DFT results

- CsPbCO3F (space group P-6m2): CAM-B3LYP calculated width of the largest electronic gap close to E_F 8.127 eV, calculated occupied-unoccupied gap 8.127 eV [measured: band gap = 4.1 eV (experimental value quoted from Tran et al. 2014)]
- I2O2Sr2Zn, point defect Cl_O in a sheet, 1/8 substitution: MS-PBEl calculated width of the largest electronic gap close to E_F 1.643 eV, calculated occupied-unoccupied gap 0.000 eV
- Al5NbNi4 (space group P4/mmm, tetragonal): GGA-PBEsol C33 220.0 GPa, C44 125.8 GPa, isotropic Poisson ratio (VRH) 0.282, longitudinal wave velocity of the polycrystalline aggregate 6.831 km/s, shear sound speed (polycrystalline) 3.766 km/s, Debye temperature Θ_D from the average sound velocity 536.6 K
- As2BaHf (space group R-3m, rhombohedral), point defect Hf_Ba[0], supercell size: 28 atoms, reference: pure elements: HSE (remark: doubtful: it includes the strain energy of another functional's geometry) ΔE_f 2.25 eV
- AlLa2Si(010) surface (space group Amm2, orthorhombic), film thickness 6.7 Å: GGA-PBEsol N(E) within ~0.2 eV of E_F 1.250 states/eV per atom
- Cs3H5Mg (space group I4/mcm, tetragonal), point defect Bi_Mg, 1/4 substitution: HSE (remark: doubtful: it includes the strain energy of another functional's geometry) substitution energy 2.93 eV
- Au4Rh(101) surface (space group I4/m, tetragonal), film thickness 10.2 Å: r²SCAN (remark: doubtful) N(E) within ~0.2 eV of E_F 0.750 states/eV per atom
- IrLaPRhSn(100) surface (space group P4/nmm, tetragonal), film thickness 6.2 Å: HSE12 N(E) within ~0.2 eV of E_F 0.294 states/eV per atom